| Formula | Space group | Case | experiment | Theory | Remark | Result |
|---|---|---|---|---|---|---|
| NbFeBa$_2$O$_6$ | Fm$\bar{3}$m, #225 | - | - | DFT-PBEsol | - | maximum local spin moment 3.901 Bohr magnetons; structural energy difference relative to the P4/mmm form -4.45 meV atom⁻¹ |
| ZnCoSr$_2$O$_2$Te$_2$ | P3m1, #156 | - | - | r2SCAN+rVV10 | - | maximum local spin moment 2.426 Bohr magnetons |
| CuV$_4$Te$_8$ | F$\bar{4}$3m, #216 | - | - | HSE03 | - | maximum local spin moment 1.957 Bohr magnetons |
| CsIrF6 | R-3m | - | - | MN15-L | - | maximum local spin moment 1.486 Bohr magnetons |
| ReTe$_2$ | P$\bar{6}$m2, #187 | using the WTe$_2$ cell parameters | - | DFT-PBEsol | doubtful | maximum local spin moment 0.391 Bohr magnetons |
| C10H24Cu2N4O8 | P-1 | - | - | DFT (LDA) | not the ground state | maximum local spin moment 0.000 Bohr magnetons |
| CuS2O7 | P-1 | on the lattice of CdS2O7 | - | DFT-HSE06 | - | maximum local spin moment 0.836 Bohr magnetons |
| Mn$_2$HfBa$_3$O$_9$ | P$\bar{3}$m1, #164 | - | - | PBEsol+U | - | maximum local spin moment 2.854 Bohr magnetons |
| GaCoLuO$_4$ | Cm, #8 | - | - | Hartree-Fock | - | maximum local spin moment 2.797 Bohr magnetons |
| MnNiV2O7 | C2 | -4.5% uniaxial strain along [001], other dimensions held | - | DFT-HSE06 | not the ground state; doubtful: it relaxed to a cell whose proportions differ from the given one's by over 8% | maximum local spin moment 4.320 Bohr magnetons; elastic strain energy 13.24 meV atom⁻¹; σ$_{uniaxial}$ (tensile > 0) -7.791 GPa |
| MgV2O4 | I41/amd | at 2.5 GPa | MgV2O4 (I41/amd) at ambient pressure: ordered moment 0.7 μB (for V, neutron diffraction) | DFT-HSE06 | doubtful: differences from other cells or methods may come from unequal k-meshes, smearings or other settings | maximum local spin moment 1.481 Bohr magnetons |
| CuP$_2$VS$_6$ | P2/c, #13 | - | - | HSE06+D3(BJ) | not the ground state | maximum local spin moment 1.904 Bohr magnetons |
| MnCs$_2$F$_5$ | P4/mmm, #123 | (001) biaxial strain, ε = +1% | - | DFT-HSE06 | not the ground state | maximum local spin moment 3.770 Bohr magnetons |
| PdCr$_3$ | Pm$\bar{3}$n, #223 | using the V$_3$Pd cell parameters | - | DFT-r2SCAN | - | maximum local spin moment 1.241 Bohr magnetons; VRH Poisson's ratio 0.257; polycrystalline P-wave velocity 5.824 km/s; speed of sound (shear waves, polycrystal) 3.329 km/s; Debye temperature from elastic constants 460.2 K |
| NpBr$_3$ | P6$_3$/m, #176 | (0001) biaxial strain, ε = +1.6% | - | r2SCAN-L | - | maximum local spin moment 3.957 Bohr magnetons; elastic strain energy 0.837 meV atom⁻¹; direction-averaged in-plane stress σ$_{ip}$ (positive for tension) 0.461 GPa |
| FeF3 | Pm-3m | spins 90° spiral | FeF3 (pyrochlore, Fd-3m): ordered moment 3.32 μB (for Fe, neutron diffraction) | DFT-PBEsol | - | maximum local spin moment 3.822 Bohr magnetons; relative energy ΔE (FM start = 0) -53.04 meV per Fe atom |
| Li2LuMnSe4 | P2/m | - | - | DFT-HSE06 | - | maximum local spin moment 4.263 Bohr magnetons |
| MnK$_2$S$_2$ | Ibam, #72 | -0.75% [100] uniaxial strain | unstrained MnK2S2 (orthorhombic MnK2S2 type, Ibam): ordered moment 2.279 μB (single crystal, for Mn, 4 K, single-crystal neutron diffraction) | LAK | - | maximum local spin moment 4.366 Bohr magnetons |
| VTe | Cmcm, #63 | (001) biaxial strain, ε = -2% | - | PBEsol+U | - | maximum local spin moment 2.500 Bohr magnetons |
| Mo$_3$Ni$_2$O$_8$ | P6$_3$mc, #186 | +2% [0001] uniaxial strain | unstrained Mo3Ni2O8 (hexagonal, polar honeycomb M2Mo3O8 type, P63mc): ordered moment 1.47 μB (single crystal, for Ni, 2 K, single-crystal neutron diffraction) | DFT-HSE06 | doubtful: a label or description may not fit the structure that was computed | maximum local spin moment 1.730 Bohr magnetons |
| RuLa$_2$LiO$_6$ | C2/m, #12 | (001) biaxial strain, ε = -3.6% | unstrained RuLa2LiO6 (P21/c): ordered moment 2.2 μB (powder, for Ru, neutron diffraction) | DFT-PBEsol | - | maximum local spin moment 1.399 Bohr magnetons; elastic strain energy 23.70 meV atom⁻¹; direction-averaged in-plane stress σ$_{ip}$ (positive for tension) -9.273 GPa |
| UWB4 | Cmmm | +2% biaxial strain in the (001) plane | - | DFT-HSE06 | doubtful | maximum local spin moment 1.694 Bohr magnetons; elastic strain energy 13.17 meV atom⁻¹; direction-averaged in-plane stress σ$_{ip}$ (positive for tension) 9.808 GPa |
| MnCs$_2$F$_2$Br$_4$ | I4/mmm, #139 | - | - | DFT-HSE06 | - | maximum local spin moment 3.256 Bohr magnetons |
| Ga$_2$CoO$_6$ | Pnnm, #58 | - | - | DFT-HSE06 | - | maximum local spin moment 0.790 Bohr magnetons |
| CrAlF6 | R-3 | - | - | WC | - | maximum local spin moment 2.697 Bohr magnetons; MAE per atom (> 0 for easy axis) -0.002 meV atom⁻¹; K$_u$ -0.023 MJ/m³; orbital moment of the most magnetic element -0.045 Bohr magnetons |
| CrLi$_3$H$_6$ | C2/m, #12 | - | - | DFT-PBEsol | - | maximum local spin moment 2.812 Bohr magnetons |
| VSe | Cmcm, #63 | [010] axis strained by +3%, remaining dimensions unchanged | - | DFT-HSE06 | - | maximum local spin moment 2.527 Bohr magnetons |
| ZnCuS$_2$O$_8$ | C2/m, #12 | (001) biaxial strain, ε = +2.25% | - | DFT-r2SCAN | - | maximum local spin moment 0.737 Bohr magnetons; elastic strain energy 6.005 meV atom⁻¹; direction-averaged in-plane stress σ$_{ip}$ (positive for tension) 3.771 GPa |
| Sr2RuFeO6 | C2/m | -1% uniaxial strain along [100] | - | BEEF-vdW | doubtful: the result may owe much to the strain of another method's geometry | maximum local spin moment 3.706 Bohr magnetons |
| NbNiGe$_2$ | P4/nmm, #129 | collinear AFM, moments changing sign from one (100) plane to the next | - | DFT-r2SCAN | - | maximum local spin moment 0.038 Bohr magnetons |
| matlockite-type GdOCl | - | +1.5% [001] uniaxial strain | - | optB86b-vdW+U+SOC | - | maximum local spin moment 6.803 Bohr magnetons; maximum absolute local orbital moment 0.009 Bohr magnetons |
| TiMoZrHfO$_8$ | P222, #16 | -0.8% [010] uniaxial strain | - | mTASK | - | maximum local spin moment 1.774 Bohr magnetons |